Simulation summary

| Formula | Symmetry | Case | experiment | Method | Result |
|---|---|---|---|---|---|
| wurtzite MgSe | P63mc | -1% biaxial strain in the (0001) plane | - | GGA-PBEsol | electron effective mass 0.19 mₑ |
| Ba1 S3 | P-421m | (110)-plane biaxial strain: -2% | Ba1 S3 (P-421m): optical gap = 2.6 eV (give or take 0.1, at room temperature, from a Tauc plot of transmittance, on a polycrystalline film) | GGA-PBE | theoretical smallest direct gap 1.297 eV |
| ordered Hf0.5Ti0.5GeSi | F222 | - | - | PET-MAD-S 1.6 (machine-learned potential) | frequency of the lowest Γ-point optical mode (negative values denote imaginary frequencies) 102.5 cm-1 |
| CsCl-type PdMg | Pm-3m | - | - | EAM (force field) | stiffness matrix element C11 93.05 GPa; stiffness matrix element C12 102.1 GPa; stiffness matrix element C44 72.27 GPa |
| AlCu | Pmmn | - | AlCu (C2/m): formation enthalpy = -9.8 kcal/mol, or -0.212 eV/atom (298 K) | PET-OMAD-S (machine-learned potential) | ΔE_f -0.16 eV atom⁻¹ |
| Al2 Ga1 N3 | P3m1 | - | - | PET-OMAD-S (machine-learned potential) | bulk modulus K 190 GPa |
| C2 Hf1 N1 Zr2 | P3m1 | - | - | PET-OMAD-S (machine-learned potential) | average volume per atom 12.3 Å^3/atom |
| Cl6 Cs2 Pb1 | Fm-3m | - | - | HSE | theoretical bandgap 2.54 eV |
| hexagonal close-packed La | - | - | - | r²SCAN | (ρλ)_c 7.002 10⁻¹⁶ Ω m² |
| Pd | - | - | plasma energy = 6.5 eV (crystalline, Drude fit) | GGA-PBE | electronic DOS in a window of about ±0.2 eV centered on the Fermi energy 2.262 states/eV per atom; average electron speed at the Fermi level 2.728 10⁵ m/s; Drude plasma energy ħω_p averaged over directions 6.995 eV; direction-averaged ρλ 4.351 10⁻¹⁶ Ω m² |
| omeiite (OsAs2) | Pnnm | - | volume = 16.66 Å³/atom (298 K, diffraction) | GGA-PBEsol | average volume per atom 16.9 Å^3/atom |
| YCo2Si2 | I4/mmm | - | - | GGA-PBEsol | average volume per atom 14.2 Å^3/atom |
| ordered Cs0.25Rb0.75H | Pm-3m | - | - | GGA-PBEsol | polycrystalline longitudinal elastic wave velocity v_l 2.796 km/s; aggregate shear-wave velocity V_S 1.695 km/s; Debye temperature from elastic wave velocities 184.9 K |
| NiB | Cmcm | -2.4% biaxial strain in the (100) plane, other dimensions held | - | GGA-PBEsol | nearest-neighbor distance averaged over all atoms 1.888 Å; shortest bond length from B to its first coordination sphere 1.752 Å; longest B bond length in the first coordination shell 1.752 Å |
| ordered Ta0.5Nb0.5C | P4/mmm | superlattice with a 1 + 1 repeat | - | MACE-MPA-0 (machine-learned potential) | ΔE_f -0.59 eV atom⁻¹ |
| C2 Ta3 V1 | P3m1 | - | - | MS2 | electronic DOS in a window of about ±0.2 eV centered on the Fermi energy 0.303 states/eV per atom |
| rocksalt CsF | Fm-3m | - | - | GGA-PBEsol | theoretical smallest direct gap 5.614 eV |
| N2 Ta1 Zr1 | P-6m2 | - | - | GGA-PBE | average volume per atom 11.4 Å^3/atom |
| Ag2 Zn1 Zr1 | Fm-3m | - | - | GGA-PBEsol | theoretical bandgap 0.00 eV |
| Nb2AlC MAX phase | P63/mmc | (10-10)-plane biaxial strain: -3% | unstrained Nb2AlC (P63/mmc): resistivity = 29.4 μΩ cm (ceramic) | GGA-PBEsol | bulk resistivity at room temperature 14.8 μΩ cm |
| 3C-SiC | - | +1% [110] uniaxial strain | unstrained SiC (zincblende, F-43m): electron mass = 0.31 m_e | GGA-PBE | electron effective mass 0.30 mₑ |
| rosiaite (PbSb2O6) | - | (0001) biaxial strain, ε_∥ = +2%, ε_⊥ = 0 | - | GGA-PBEsol | nearest-neighbor distance averaged over all atoms 2.092 Å; shortest bond length from O to its first coordination sphere 2.029 Å; longest O bond length in the first coordination shell 2.029 Å |
| O3-NaRhO2 | - | (11-20)-plane biaxial strain: +1% | - | PBEsol on HSE06 bands+SOC | directionally averaged electron mobility at 300 K 44.11 cm²/Vs; average in-plane electron mobility at 300 K (strain plane) 46.93 cm²/Vs; 300 K electron mobility, perpendicular to the plane of strain 38.49 cm²/Vs |
| Ta3VC4 | Cmmm | - | - | SevenNet-l3i5 (machine-learned potential) | average volume per atom 10.8 Å^3/atom |